[r2SCAN] aluminum selenide Al2Se3 [Imm2, #44]: theoretical VBM–CBM gap = 2.0 eV; vs measured: Al2Se3 (α): band gap = 3.1 eV
[r²SCAN+rVV10] LaZnAsO [R-3m, #166]: theoretical VBM–CBM gap = 1.3 eV; vs measured: LaZnAsO (tetragonal ZrCuSiAs-type, P4/nmm): band gap = 1.5 eV (quoted from earlier work)
[HSE06] rubidium bismuth oxide Rb3BiO3 [P2_13, #198]: theoretical VBM–CBM gap = 4.3 eV
[G0W0 with spin-orbit coupling] rock-salt MgSe [Fm-3m, #225]: theoretical VBM–CBM gap = 3.4 eV; vs measured: MgSe (zincblende, F-43m): band gap = 4.0 eV
[r2SCAN] FeCoSi2 [Fm-3m]: theoretical VBM–CBM gap = 0.0 eV
[r2SCAN] AlZr3Ge2Te3 [Pmmn, #59]: theoretical VBM–CBM gap = 0.0 eV
[HSE06] Ba5Bi2Te2 [R3]: theoretical VBM–CBM gap = 1.6 eV
[HSE06 with spin-orbit coupling] BiScS2 [C2/c]: theoretical VBM–CBM gap = 0.0 eV
[HSE06] radium tantalum selenide RaTa2Se4 [Pbcm, #57]: theoretical VBM–CBM gap = 0.8 eV
[r²SCAN+rVV10] cobalt aluminum hafnium telluride CoAlHfTe3 [P-3m1, #164]: theoretical VBM–CBM gap = 0.5 eV
[HSE06] Zr2NbO2N3 [Cmcm]: theoretical VBM–CBM gap = 2.5 eV
[HSEsol] SrCu16Be7Ge8Te32 [P-4, #81]: theoretical VBM–CBM gap = 0.8 eV
[HSE06] In2GeTeSe [P3m1]: theoretical VBM–CBM gap = 0.5 eV
[HSE06] La23RuO24(O2)12 [Pm, #6]: theoretical VBM–CBM gap = 2.9 eV
[HSE06] barium palladium oxide Ba2PdO3 [Immm, #71]: theoretical VBM–CBM gap = 1.7 eV
[HSE06] barium indium vanadium oxide Ba2InVO6 [Fm-3m, #225]: theoretical VBM–CBM gap = 3.1 eV
[r2SCAN] HfAu7 intermetallic [Fm-3m, #225]: theoretical VBM–CBM gap = 0.0 eV
[r2SCAN] Ag3As [Pmmn]: theoretical VBM–CBM gap = 0.0 eV
[HSE06] π-SmBO3 [C2/c, #15] (remark: 4f levels left out): theoretical VBM–CBM gap = 6.8 eV
[HSE06] Bi2GeTeO8 [P2/c, #13]: theoretical VBM–CBM gap = 2.4 eV
[HSE06] HfSi2N4 [R-3m, #166]: theoretical VBM–CBM gap = 2.8 eV
[HSE06] Cs6Li5AlAs2Te2S2 [Pccm, #49]: theoretical VBM–CBM gap = 2.4 eV
[HSE06] NiPt2P6 [P-3]: theoretical VBM–CBM gap = 0.2 eV
[HSE06] Na7SrAl8O15N [P1]: theoretical VBM–CBM gap = 3.7 eV